LaKSeTe (R3m) (at the lattice parameters of LaTlSeTe) was studied in PET-OMat-S (machine-learned potential), where its elastic stiffness c44 equals 17.46 GPa, its Voigt-Reuss-Hill Poisson ratio ν_VRH equals 0.258, its polycrystalline longitudinal sound velocity equals 3.416 km/s, its shear sound speed (polycrystalline) equals 1.951 km/s and its Debye temperature (elastic) equals 196.2 K. Within PBEsol, LiNbRhTl (F-43m) is found to have an elastic stiffness c44 of 78.56 GPa, a Voigt-Reuss-Hill Poisson ratio ν_VRH of 0.330, a polycrystalline longitudinal sound velocity of 4.598 km/s, a shear sound speed (polycrystalline) of 2.314 km/s and a Debye temperature (elastic) of 308.2 K. TiSnZrS3Se3 (R3) was studied in SevenNet-l3i5+D3(BJ) (machine-learned potential), where its elastic stiffness c44 equals 12.46 GPa and its Voigt-Reuss-Hill Poisson ratio ν_VRH equals 0.270. Within MACE-MPA-0 (machine-learned potential), Ni4Ag5 (I4/mmm) is found to have an elastic stiffness c44 of 69.76 GPa, a Voigt-Reuss-Hill Poisson ratio ν_VRH of 0.326, a polycrystalline longitudinal sound velocity of 4.224 km/s, a shear sound speed (polycrystalline) of 2.147 km/s and a Debye temperature (elastic) of 291.1 K. Ba2InSbO6 (P4/mmm) was studied in MACE-MPA-0 (machine-learned potential), where its elastic stiffness c44 equals 64.94 GPa, its Voigt-Reuss-Hill Poisson ratio ν_VRH equals 0.236, its polycrystalline longitudinal sound velocity equals 5.525 km/s, its shear sound speed (polycrystalline) equals 3.249 km/s and its Debye temperature (elastic) equals 434.2 K. MgPd5Zn2 (I4/mmm) was studied in PET-MAD-S 1.6 (machine-learned potential), where its elastic stiffness c44 equals 76.32 GPa, its Voigt-Reuss-Hill Poisson ratio ν_VRH equals 0.339, its polycrystalline longitudinal sound velocity equals 4.399 km/s, its shear sound speed (polycrystalline) equals 2.169 km/s and its Debye temperature (elastic) equals 296.6 K. Cr4FeAl5 (P4/mmm) was studied in MACE-MPA-0 (machine-learned potential), where its elastic stiffness c44 equals 107.5 GPa, its Voigt-Reuss-Hill Poisson ratio ν_VRH equals 0.267, its polycrystalline longitudinal sound velocity equals 6.254 km/s, its shear sound speed (polycrystalline) equals 3.528 km/s and its Debye temperature (elastic) equals 489.1 K. Within MACE-MPA-0 (machine-learned potential), CdZn2O3 (P3m1) is found to have an elastic stiffness c44 of 17.52 GPa, a Voigt-Reuss-Hill Poisson ratio ν_VRH of 0.385, a polycrystalline longitudinal sound velocity of 5.021 km/s, a shear sound speed (polycrystalline) of 2.169 km/s and a Debye temperature (elastic) of 303.9 K. Within MACE-MPA-0 (machine-learned potential), Co6NiTa2V2 (P3m1) is found to have an elastic stiffness c44 of 45.82 GPa, a Voigt-Reuss-Hill Poisson ratio ν_VRH of 0.355, a polycrystalline longitudinal sound velocity of 5.399 km/s, a shear sound speed (polycrystalline) of 2.563 km/s and a Debye temperature (elastic) of 368.4 K. Within HSE06, manganese(II) carbodiimide (P63/mmc) (remark: not the ground state) is found to have an elastic stiffness c44 of 13.14 GPa, a highest spin magnetic moment among all atomic sites of 4.485 μ_B and a Voigt-Reuss-Hill Poisson ratio ν_VRH of 0.361. Within MACE-MPA-0 (machine-learned potential), V2CrIr2CuGa2 (P-4m2) is found to have an elastic stiffness c44 of 99.68 GPa, a Voigt-Reuss-Hill Poisson ratio ν_VRH of 0.364, a polycrystalline longitudinal sound velocity of 4.781 km/s, a shear sound speed (polycrystalline) of 2.210 km/s and a Debye temperature (elastic) of 311.1 K. Within PBEsol, CsHgCl3 (Pm-3m) (at the lattice parameters of CsPbCl3) (remark: doubtful: a control may not isolate what it is meant to, or may not be quite as described) is found to have an elastic stiffness c44 of 7.68 GPa. Nb2CSb MAX phase was studied in PET-OMat-S (machine-learned potential), where its elastic stiffness c44 equals 100.5 GPa, its Voigt-Reuss-Hill Poisson ratio ν_VRH equals 0.288, its polycrystalline longitudinal sound velocity equals 5.823 km/s, its shear sound speed (polycrystalline) equals 3.175 km/s and its Debye temperature (elastic) equals 417.6 K. Within PET-OMat-S (machine-learned potential), Ag5CoSn2 (R3m) is found to have an elastic stiffness c44 of 11.71 GPa, a Voigt-Reuss-Hill Poisson ratio ν_VRH of 0.425, a polycrystalline longitudinal sound velocity of 3.182 km/s, a shear sound speed (polycrystalline) of 1.149 km/s and a Debye temperature (elastic) of 147.5 K. Within MACE-MPA-0 (machine-learned potential), Cd5ZnS5Te (P3m1) is found to have an elastic stiffness c44 of 12.74 GPa, a Voigt-Reuss-Hill Poisson ratio ν_VRH of 0.360, a polycrystalline longitudinal sound velocity of 3.735 km/s, a shear sound speed (polycrystalline) of 1.746 km/s and a Debye temperature (elastic) of 195.6 K. NiHgC6N6 (Fm-3m) was studied in r2SCAN, where its elastic stiffness c44 equals 4.00 GPa, its Voigt-Reuss-Hill Poisson ratio ν_VRH equals 0.435, its polycrystalline longitudinal sound velocity equals 5.061 km/s, its shear sound speed (polycrystalline) equals 1.713 km/s and its Debye temperature (elastic) equals 205.5 K. Within PET-OMat-S (machine-learned potential), BaMg2Ag3 (P4/mmm) is found to have an elastic stiffness c44 of 20.74 GPa and a Voigt-Reuss-Hill Poisson ratio ν_VRH of 0.325. Within PET-OMat-S (machine-learned potential), Ba2BiH (P4/nmm) is found to have an elastic stiffness c44 of 13.45 GPa, a Voigt-Reuss-Hill Poisson ratio ν_VRH of 0.228, a polycrystalline longitudinal sound velocity of 2.962 km/s, a shear sound speed (polycrystalline) of 1.759 km/s and a Debye temperature (elastic) of 178.8 K. Within PET-OMat-S (machine-learned potential), CrCo2PdN (P4/mmm) is found to have an elastic stiffness c44 of 80.98 GPa, a Voigt-Reuss-Hill Poisson ratio ν_VRH of 0.272, a polycrystalline longitudinal sound velocity of 5.788 km/s, a shear sound speed (polycrystalline) of 3.237 km/s and a Debye temperature (elastic) of 481.5 K. Within PET-OMat-S (machine-learned potential), MgLi2SiS4 (I-42m) is found to have an elastic stiffness c44 of 23.75 GPa, a Voigt-Reuss-Hill Poisson ratio ν_VRH of 0.297, a polycrystalline longitudinal sound velocity of 6.030 km/s, a shear sound speed (polycrystalline) of 3.239 km/s and a Debye temperature (elastic) of 394.6 K. MnIrCoPb (F-43m) was studied in HSE12s, where its elastic stiffness c44 equals 73.91 GPa, its highest spin magnetic moment among all atomic sites equals 4.403 μ_B, its Voigt-Reuss-Hill Poisson ratio ν_VRH equals 0.336, its polycrystalline longitudinal sound velocity equals 3.840 km/s, its shear sound speed (polycrystalline) equals 1.909 km/s and its Debye temperature (elastic) equals 251.3 K. Within LDA, MgGeS2 (P4/mmm) is found to have an elastic stiffness c44 of 37.27 GPa, a Voigt-Reuss-Hill Poisson ratio ν_VRH of 0.227, a polycrystalline longitudinal sound velocity of 6.311 km/s, a shear sound speed (polycrystalline) of 3.753 km/s and a Debye temperature (elastic) of 471.6 K. Within HSE06, LaMn3O4 (Pm-3n) is found to have an elastic stiffness c44 of 17.32 GPa, a highest spin magnetic moment among all atomic sites of 4.160 μ_B, a Voigt-Reuss-Hill Poisson ratio ν_VRH of 0.380, a polycrystalline longitudinal sound velocity of 5.711 km/s, a shear sound speed (polycrystalline) of 2.516 km/s and a Debye temperature (elastic) of 356.9 K. HfTa2CrC3 (R3m) was studied in PET-OMat-S (machine-learned potential), where its elastic stiffness c44 equals 106.3 GPa, its Voigt-Reuss-Hill Poisson ratio ν_VRH equals 0.267, its polycrystalline longitudinal sound velocity equals 5.660 km/s, its shear sound speed (polycrystalline) equals 3.190 km/s and its Debye temperature (elastic) equals 461.7 K. Within MACE-MPA-0 (machine-learned potential), ScSbGa2O6 (R3) is found to have an elastic stiffness c44 of 31.07 GPa, a Voigt-Reuss-Hill Poisson ratio ν_VRH of 0.375, a polycrystalline longitudinal sound velocity of 5.140 km/s, a shear sound speed (polycrystalline) of 2.297 km/s and a Debye temperature (elastic) of 339.8 K. Within SevenNet-0 (machine-learned potential), B2CS (I-42d) is found to have an elastic stiffness c44 of 133.6 GPa, a Voigt-Reuss-Hill Poisson ratio ν_VRH of 0.262, a polycrystalline longitudinal sound velocity of 10.13 km/s, a shear sound speed (polycrystalline) of 5.753 km/s and a Debye temperature (elastic) of 924.6 K. Within PET-OMAD-S (machine-learned potential), Ge2CuS3 (P-3m1) is found to have an elastic stiffness c44 of 21.61 GPa, a Voigt-Reuss-Hill Poisson ratio ν_VRH of 0.375, a polycrystalline longitudinal sound velocity of 4.862 km/s, a shear sound speed (polycrystalline) of 2.173 km/s and a Debye temperature (elastic) of 285.2 K. B2 CoAl (Pm-3m) was studied in HSE06, where its elastic stiffness c44 equals 165.7 GPa, its Voigt-Reuss-Hill Poisson ratio ν_VRH equals 0.203, its polycrystalline longitudinal sound velocity equals 7.952 km/s, its shear sound speed (polycrystalline) equals 4.854 km/s and its Debye temperature (elastic) equals 715.6 K. In experiments on CoAl (Pm-3m), the Debye temperature is 630 K (calorimetric, adiabatic low-temperature calorimetry). Within PET-OMat-S (machine-learned potential), Mo5Ga2C3 (R-3m) is found to have an elastic stiffness c44 of 122.9 GPa, a Voigt-Reuss-Hill Poisson ratio ν_VRH of 0.284, a polycrystalline longitudinal sound velocity of 6.156 km/s, a shear sound speed (polycrystalline) of 3.382 km/s and a Debye temperature (elastic) of 479.2 K. SiSb4Te7 (P-3m1) was studied in rev-vdW-DF2, where its elastic stiffness c44 equals 31.14 GPa and its Voigt-Reuss-Hill Poisson ratio ν_VRH equals 0.227. Within r2SCAN, K2TaRuO6 (Fm-3m) (remark: not the ground state) is found to have an elastic stiffness c44 of 100.2 GPa, a highest spin magnetic moment among all atomic sites of 1.858 μ_B, a Voigt-Reuss-Hill Poisson ratio ν_VRH of 0.239, a polycrystalline longitudinal sound velocity of 7.651 km/s, a shear sound speed (polycrystalline) of 4.482 km/s and a Debye temperature (elastic) of 641.4 K. Within PET-OMat-S (machine-learned potential), Mn2FePtNi2 (P3m1) is found to have an elastic stiffness c44 of 38.56 GPa, a Voigt-Reuss-Hill Poisson ratio ν_VRH of 0.381, a polycrystalline longitudinal sound velocity of 4.167 km/s, a shear sound speed (polycrystalline) of 1.829 km/s and a Debye temperature (elastic) of 263.2 K.